PBEsol gives scandium mononitride in Fm-3m (lattice fixed to that of TiN) (remark: doubtful; without LO-TO splitting) an ω_max(Γ) of 478 cm⁻¹. Experiment gives ScN (Fm-3m) a highest zone-centre phonon of 340.7 cm⁻¹ (film, spectroscopic ellipsometry).

PBEsol predicts that fluorite cadmium(II) fluoride in Fm-3m (ε_biax = -2.4% in the (001) plane) (remark: without LO-TO splitting) has an ω_max(Γ) of 334 cm⁻¹. In the lab, unstrained CdF2 (Fm-3m) shows a highest zone-centre phonon of 315 cm⁻¹ (300 K, Raman scattering).